DFT results

Within r2SCAN, rhombohedral VTaSi₂ (R-3m) is found to have a cell volume per atom of 15.6 Å³/atom.
rhombohedral AlIn₄P₂As₃ (R3m) was studied in PBEsol, where its cell volume per atom equals 26.0 Å³/atom.
TiCoNiAl (F-43m) was studied in EAM (force field), where its cell volume per atom equals 13.9 Å³/atom.
tetragonal AlPt₅ (P4/mmm) was studied in r2SCAN, where its cell volume per atom equals 14.9 Å³/atom.
orthorhombic AtIBr₂ (Cmc2₁) was studied in PET-MAD-S 1.6+D3(BJ) (machine-learned potential) (remark: doubtful: it relaxed to a cell whose proportions differ from the given one's by over 8%), where its cell volume per atom equals 41.5 Å³/atom.
monoclinic W₄Nb₂TaHf (C2/m) was studied in PBEsol, where its cell volume per atom equals 16.7 Å³/atom.
Within r2SCAN, tetragonal Sn₃CGe₂ (P-4m2) is found to have a cell volume per atom of 24.1 Å³/atom.
LaRu2Zn2C (P4/mmm) was studied in mBEEF, where its cell volume per atom equals 15.8 Å³/atom.
Y3Tl (Pm-3m) (-0.75% biaxial strain in the (111) plane) was studied in TPSS, where its cell volume per atom equals 28.0 Å³/atom.
Within r2SCAN+D3(BJ), C10H12As2O8S2 (P-1) is found to have a cell volume per atom of 10.5 Å³/atom.
Within PBEsol, tetragonal GaZr₄B (P4/mcc) (2.5 GPa) is found to have a cell volume per atom of 17.5 Å³/atom.
Within PET-OMat-S (machine-learned potential), tetragonal CuRuCaSi₂ (I-4m2) (under biaxial strain of -1% in the (001) plane) is found to have a cell volume per atom of 16.4 Å³/atom.
tetragonal NiPd₂Ta (I4/mmm) was studied in SCAN+rVV10, where its cell volume per atom equals 13.9 Å³/atom.
cubic NbSrS₃ (Pm-3m) was studied in rMS-RPBEl, where its cell volume per atom equals 23.0 Å³/atom.
Within vdW-DF-cx, orthorhombic K₄F₃Br (Pmmm) is found to have a cell volume per atom of 24.1 Å³/atom.
cubic SnAuRhTi (F-43m) was studied in HSE06, where its cell volume per atom equals 16.8 Å³/atom.
Within r2SCAN, Ag4SiGeS6 (Cm) (at 6 GPa) is found to have a cell volume per atom of 19.6 Å³/atom.
orthorhombic AlIn₄P₄Sb (Imm2) (4 GPa) was studied in r2SCAN, where its cell volume per atom equals 24.8 Å³/atom.
Within PET-MAD-S 1.6 (machine-learned potential), trigonal zinc oxide (ZnO) (P3m1) (+1.2% uniaxial deformation along [11-20]) is found to have a cell volume per atom of 11.8 Å³/atom. As measured, unstrained ZnO (P63mc) has a volume of 11.90 Å³/atom (293 K, diffraction).
Sr3HfMn2O9 (P-3m1) was studied in SevenNet-l3i5 (machine-learned potential), where its cell volume per atom equals 12.4 Å³/atom.
Co2PtNiSi2 (P-4m2) was studied in HSE06, where its cell volume per atom equals 12.6 Å³/atom.
Within PBEsol, orthorhombic scandium(III) selenide (Sc₂Se₃) (Immm) is found to have a cell volume per atom of 31.1 Å³/atom.
MoCoPt2 (P4/mmm) was studied in PBEsol, where its cell volume per atom equals 13.8 Å³/atom.
Within r2SCAN, trigonal NbTaSrBa₃O₉ (P3m1) (under biaxial strain of +2% in the (0001) plane) is found to have a cell volume per atom of 15.9 Å³/atom.